First-principles data

[r2SCAN] In₂GaPAs₂ [Pm], neutral P vacancy (V_P) (next to 3 Ga and 1 In), 24 atoms/cell: mean outward displacement of first-shell atoms from the defect site = -0.069 Å, maximum host-atom displacement = 0.826 Å
[LDA] AgIn5 [Cmmm], (010) surface, 19.6 Å film: workfunction = 4.30 eV
[HISS] ZnAl(100) surface [P4/nmm], thickness t = 7.0 Å (remark: doubtful): DOS within ~0.2 eV of EF = 0.353 states/eV per atom
[HSE06] Ge₂SSe [Cm], neutral antisite S on the Se sublattice (S_Se) (site 2 of 4), 48 atoms/cell: calculated largest Eg near the Fermi energy = 0.470 eV, calculated occupied-unoccupied gap = 0.470 eV [experiment: undoped Ge2SSe (alloy, Pnma): band gap = 1.38 eV (polarised absorption and photoreflectance)]
[HSE12s] hexagonal Laves phase ZrV₂(101̄0) surface, thickness t = 8.9 Å: calculated E_gap = 0.00 eV [experiment: bulk ZrV2 (Fd-3m): band gap = 0 eV (a metal, no gap)]
[HSE06] MnFe₂PtNi₂(110) surface [P4mm], thickness t = 7.4 Å (remark: not the ground state; doubtful: it includes the strain energy of another functional's geometry): surface energy σ = 1.82 J m-2
[HSE06] Sr₃Al₂Ge₂(010) surface [Immm], thickness t = 12.0 Å: DOS within ~0.2 eV of EF = 0.325 states/eV per atom
[r2SCAN] RuRhAlSi(110) surface [F4̄3m], thickness t = 4.2 Å (remark: doubtful): DOS within ~0.2 eV of EF = 0.633 states/eV per atom
[r2SCAN] Al5P2As2Sb [Cm], Zn substituting for Al (next to 1 As and 3 P), 1 in 15: calculated largest Eg near the Fermi energy = 0.760 eV, calculated occupied-unoccupied gap = 0.000 eV
[HSE06] SrZn₂P₂ [I4/mmm], substitutional Al on the Zn site (Al_Zn), 1 out of 10: calculated largest Eg near the Fermi energy = 0.877 eV, calculated occupied-unoccupied gap = 0.000 eV [experiment: undoped SrZn2P2 (P-3m1): band gap = 1.7 eV (powder, diffuse reflectance)]
[r2SCAN] Hf₃P [Cmcm], neutral P vacancy (V_P), 24 atoms/cell: mean outward displacement of first-shell atoms from the defect site = -0.036 Å, maximum host-atom displacement = 0.194 Å
[LDA] Ga₂Al₅N₇ [Imm2], substitutional C on the N site (C_N) (site 2 of 4), 7.14% C-doped (remark: doubtful: the moment doesn't fit the electron count, so bands are partly filled on this k-mesh): calculated largest Eg near the Fermi energy = 2.203 eV, calculated occupied-unoccupied gap = 0.000 eV
[MACE-MPA-0 (machine-learned potential)] NbRh₅In₄ [P4/mmm]: Hill shear modulus = 49.54 GPa, aggregate Young's modulus Y (VRH) = 133.7 GPa, c11 = 201.7 GPa, c12 = 93.71 GPa, c13 = 141.8 GPa, c33 = 188.7 GPa
[PBEsol] Mn₂NbGe [Ama2]: longitudinal wave velocity of the polycrystalline aggregate = 6.376 km s⁻¹, transverse elastic wave velocity in the polycrystal = 3.308 km s⁻¹, Debye temperature derived from elastic moduli = 470.1 K
[r2SCAN+D3(BJ)] thoreaulite (Ta₂SnO₆): atomic volume = 12.8 Å3/atom [experiment: Ta2SnO6 (Cc): volume = 12.85 Å³/atom (diffraction)]
[r2SCAN] BaYb₂NiO₅, (100) film, ~7 Å thick, outermost Ni replaced by Pt (remark: doubtful; 4f levels left out): ionization energy = 2.59 eV
[mBEEF] Sc₄AgGa₂Al [R3̄m], neutral Ag vacancy (V_Ag), 32 atoms/cell: DOS within ~0.4 eV of EF = 0.676 states/eV per atom
[HSE06] Co2NiAl3 [P4/mmm], (110) surface, 8.0 Å film (remark: doubtful: it includes the strain energy of another functional's geometry): surface energy σ = 2.11 J m-2
[HSE06] Nb₅Si₃ [P6₃/mcm], substitutional W on the Si site (W_Si), 16.7% W-doped: DOS within ~0.4 eV of EF = 0.540 states/eV per atom
[r2SCAN] beta′-MoO₃ [P2₁/c]: formation enthalpy = -2.07 eV per atom [experiment: MoO3 (orthorhombic MoO3 type, Pnma): formation enthalpy = -180.3 kcal/mol (298 K)]
[r2SCAN] Zr₃VNi₈Ga₄ [Pm3̄m]: DOS within ~0.4 eV of EF = 0.652 states/eV per atom, energy of mixing ΔE_mix (reference states: VNi₂Ga and ZrNi₂Ga, both in space group Fm3̄m) = -14.33 meV/atom
[HSEsol] CdZrF₆(001) surface [Fm3̄m], thickness t = 8.4 Å: calculated E_gap = 7.71 eV
[r2SCAN] Pt₃Ni₃Ge₄ [Amm2], neutral Ge vacancy (V_Ge) (next to 4 Ni and 4 Pt), 30 atoms/cell: DOS within ~0.4 eV of EF = 0.427 states/eV per atom
[r2SCAN] Sc4InBiN2 [P-6m2], (11-20) surface, 6.6 Å film: average nearest-neighbor distance = 2.336 Å, slab thickness between the outermost nuclei = 6.177 Å, shortest nearest-neighbor distance = 2.053 Å
[PBEsol+DMFT] B2 FeAl: maximum PM-phase persistent d-shell moment = 0.571 μ_B, max. instantaneous d moment = 1.726 μ_B
[PBEsol+DMFT] Ti₄Co₇Ge₆ [Im3̄m]: maximum PM-phase persistent d-shell moment = 0.157 μ_B, max. instantaneous d moment = 1.611 μ_B
[TM] LiSb₃O₄Cl₂(110) surface [Amm2], thickness t = 7.5 Å: ionization energy = 6.12 eV
[r2SCAN] Cu2P [P4/nmm], (100) surface, 10.9 Å film: surface energy σ = 0.84 J m-2
[LDA] kagome KV₃Sb₅, substitutional In on the Sb site (In_Sb) (3-fold site), 1 out of 15 (remark: doubtful: it includes the strain energy of another functional's geometry): ΔE_sub = 0.44 eV
[r2SCAN] Sc₂IrCu [Fm3̄m], neutral Sc vacancy (V_Sc), 32-atom cell, chemical potentials of the pure elements: energy of formation = 3.21 eV
[LDA] Ga₈NP₇ [R3], neutral antisite Ga on the P sublattice (Ga_P) (site 3 of 3), 32-atom cell, chemical potentials of the pure elements (remark: doubtful: it includes the strain energy of another functional's geometry): energy of formation = 1.09 eV
[r2SCAN] InGaSbBi [I2₁2₁2₁]: DOS within ~0.4 eV of EF = 0.061 states/eV per atom, energy of mixing ΔE_mix (reference states: In₂SbBi and Ga₂SbBi, both in space group I4̄2d) = 16.40 meV/atom